{"compound": "Mn2Te6TiTl2", "space_group": "C2/m, #12", "method": "r²SCAN+rVV10", "Tl 6s contribution to N(EF) in states per eV per Tl atom": 0.082, "Tl 6p contribution to N(EF) in states per eV per Tl atom": 0.13, "Mn 3d contribution to N(EF) in states per eV per Mn atom": 0.26, "Ti 3d contribution to N(EF) in states per eV per Ti atom": 0.80, "Te 5s contribution to N(EF) in states per eV per Te atom": 0.013, "Te 5p contribution to N(EF) in states per eV per Te atom": 0.45}
{"compound": "I6ScTh", "space_group": "P-31m, #162", "method": "r²SCAN+rVV10", "unsigned on-site spin magnetic moment (Sc, w/ SOC) [μB]": 0.45}
{"compound": "Mn3S4Se2", "space_group": "P3m1, #156", "method": "r²SCAN+rVV10", "μ0M [T]": 0.61, "degree of spin polarisation at the Fermi energy [%]": 97}
{"compound": "C8H12CdN6S4", "space_group": "P2_1/c, #14", "method": "r²SCAN+rVV10", "Vzz(Cd) [×10²¹ V/m²]": -6.75, "(Vxx − Vyy)/Vzz at the Cd site": 0.51}
{"compound": "Al4BaZn3", "space_group": "P4/mmm, #123", "method": "DFT (r2SCAN)", "theoretical bandgap energy [eV]": 0.00}
{"compound": "27R-CSi", "method": "r²SCAN shifted to the HSE06 gap", "long-wavelength index of refraction": 2.50, "electronic contribution to the dielectric constant": 6.25, "n(589 nm)": 2.57, "long-wavelength birefringence": 0.040, "Δn at 589 nm": 0.047, "Abbe number (νd)": 31, "experimental value": "CSi (F-43m): electronic permittivity 6.52; CSi (phase not stated): refractive index 2.68, size of the birefringence 0.043 (visible)"}
{"compound": "IrLa3PtRhSn3", "space_group": "P-6, #174", "method": "DFT (r2SCAN)", "(ρλ)_max (worst transport axis) [×10⁻¹⁶ Ω m²]": 31.2}
{"compound": "MnGa2O4", "space_group": "Imma", "method": "r²SCAN+U", "dNN(Ga–O) [Å]": 1.86, "dNN(Mn–O) [Å]": 2.12}
{"compound": "Ba2IrPtAl4", "space_group": "Amm2", "method": "DFT (r2SCAN)", "cell volume per atom [Å^3/atom]": 24.3}
{"compound": "Ge3MgPRh6", "space_group": "P-6m2, #187", "method": "DFT (r2SCAN)", "shear modulus G [GPa]": 74.3, "E-modulus [GPa]": 198, "lateral contraction ratio ν": 0.33, "density [g/cm^3]": 9.15, "K [GPa]": 199, "universal anisotropy index (5G_V/GR + KV/KR − 6)": 0.29}
{"compound": "Ge6Ir7Y4", "space_group": "Im-3m, #229", "method": "DFT (r2SCAN)", "D(EF) with spin-orbit interaction [per eV per atom]": 0.33}
{"compound": "PTeZr2", "space_group": "R3m, #160", "method": "DFT (r2SCAN)", "imaginary dielectric function ε2 (interband only) at 3 eV": 11, "imaginary dielectric function ε2 (interband only) at 5 eV": 10}
{"compound": "La2PtZnIn", "space_group": "P21/m", "method": "DFT (r2SCAN)", "La 5d contribution to N(EF) in states per eV per La atom": 0.71, "La 4f contribution to N(EF) in states per eV per La atom": 0.089, "Pt 5d contribution to N(EF) in states per eV per Pt atom": 0.13, "Zn 3d contribution to N(EF) in states per eV per Zn atom": 0.009, "In 5s contribution to N(EF) in states per eV per In atom": 0.028, "In 5p contribution to N(EF) in states per eV per In atom": 0.55}
{"compound": "InScZr6", "space_group": "P4/mmm, #123", "method": "DFT (r2SCAN)", "ħω_p (intraband, unscreened) [eV]": 2.77, "smallest principal value of unscreened ħω_p [eV]": 2.35, "energy of the lowest plasmon mode [eV]": 15.75, "plasmonic quality factor −ε1/ε2 at 633 nm": 0.32, "solar absorptivity of the opaque material [%]": 38, "visible light transmittance of a 10 nm film [%]": 24}
{"compound": "SSb2Te3Y6", "space_group": "C2/m, #12", "method": "r²SCAN+rVV10", "Fermi-level density of states [per eV per atom]": 0.30}
{"compound": "IrNiTa4", "space_group": "I422, #97", "method": "DFT (r2SCAN)", "E_f [eV/atom]": -0.38}
{"compound": "Cu5S4", "space_group": "I-42m, #121", "method": "DFT (r2SCAN)", "cell volume per atom [Å^3/atom]": 16.4}
{"compound": "RuSe", "space_group": "P4/nmm", "method": "r²SCAN+rVV10", "ħω_p (intraband, unscreened) [eV]": 3.48, "smallest principal value of unscreened ħω_p [eV]": 1.38, "energy of the lowest plasmon mode [eV]": 22.00, "solar absorptivity of the opaque material [%]": 58, "visible light transmittance of a 10 nm film [%]": 26, "width of the photon-energy range with hyperbolic dispersion [eV]": 0.45}
{"compound": "Cu2FeNi5", "space_group": "I4/mmm, #139", "method": "DFT (r2SCAN)", "μ0M [T]": 0.83, "degree of spin polarisation at the Fermi energy [%]": -42}
{"compound": "AsNaO5Pd", "space_group": "C2/c, #15", "method": "DFT (r2SCAN)", "Vzz(Na) [×10²¹ V/m²]": 1.90, "(Vxx − Vyy)/Vzz at the Na site": 0.23, "magnitude of CQ(Na) [MHz]": 4.78, "highest-frequency Na NQR line [MHz]": 2.41, "Vzz(As) [×10²¹ V/m²]": -1.50, "(Vxx − Vyy)/Vzz at the As site": 0.69}
{"compound": "Ca2AgIn8", "space_group": "P4/mmm", "method": "DFT (r2SCAN)", "(ρλ)_max (worst transport axis) [×10⁻¹⁶ Ω m²]": 15.3}
{"compound": "Au3Pd12Ti", "space_group": "P4/mmm, #123", "method": "DFT (r2SCAN)", "remark": "metallic, and in good metals electrons carry most of the heat", "K/G": 3.54, "longitudinal sound velocity [km s⁻¹]": 4.37, "shear-wave speed cs [km s⁻¹]": 1.98, "mean sound speed [km s⁻¹]": 2.23, "Debye temperature θD [K]": 267, "minimal lattice thermal conductivity (k_min) [W m⁻¹ K⁻¹]": 0.75}
{"compound": "SrCaPdAu", "space_group": "Amm2", "method": "DFT (r2SCAN)", "incompressibility [GPa]": 48}
{"compound": "C12H6N4O2Zn", "space_group": "Pc, #7", "method": "r²SCAN + SOC", "spin splitting of the valence band [meV]": 0.00, "magnitude of the conduction-band spin splitting [meV]": 0.00}
{"compound": "AlAu2CaIn", "space_group": "P4/nmm, #129", "method": "DFT (r2SCAN)", "Al 3p electron count per atom (filled states)": 2.6, "EF-referenced center of mass of the occupied Al 3p partial DOS [eV]": -3.25}
{"compound": "LaPdPtIn", "space_group": "R3m", "method": "DFT (r2SCAN)", "E_f [eV/atom]": -0.93}
{"compound": "Rh3ScSi2", "space_group": "Imma, #74", "method": "DFT (r2SCAN)", "ħω_p (intraband, unscreened) [eV]": 2.67, "smallest principal value of unscreened ħω_p [eV]": 1.77, "energy of the lowest plasmon mode [eV]": 19.82, "solar absorptivity of the opaque material [%]": 46, "visible light transmittance of a 10 nm film [%]": 25, "width of the photon-energy range with hyperbolic dispersion [eV]": 0.00}
{"compound": "Ni2PtSc5", "space_group": "I4/mcm, #140", "method": "DFT (r2SCAN)", "width of the photon-energy range with hyperbolic dispersion [eV]": 0.00, "avg. Im ε_inter for λ from 800 to 2500 nm": 40}
{"compound": "Ag9AlS6", "space_group": "P1, #1", "method": "DFT (r2SCAN)", "hole effective mass along a direction 17° from [1−11] [m_0]": 1.2, "hole effective mass along a direction 3° from [110] [m_0]": 1.5, "hole effective mass along a direction 27° from [011] [m_0]": 2.2}
{"compound": "In3La4Rh", "space_group": "P4/mmm, #123", "method": "DFT (r2SCAN)", "CIELAB lightness": 80, "a* (CIELAB colour)": -1, "CIELAB yellow-blue coordinate b*": 3, "C*ab": 3}
{"compound": "CuIrScTi", "space_group": "F-43m, #216", "method": "DFT (r2SCAN)", "average Sc Bader charge [e]": 1.58, "average Ti Bader charge [e]": 1.43, "average Ir Bader charge [e]": -2.30, "average Cu Bader charge [e]": -0.71}
{"compound": "C15H10BrClO", "space_group": "P-1, #2", "method": "r²SCAN+rVV10", "hole effective mass along a direction 16° from [110] [m_0]": 4.3, "hole effective mass at 23° from the a* axis [m_0]": 12, "hole eff. mass (5° from c) [m_0]": 20}